vdW-DF-cx run on beta-NaFeO2-type ZnGeN2 finished: average volume per atom = 11.4 A^3/atom [expt.: volume = 11.40 Å³/atom (diffraction)]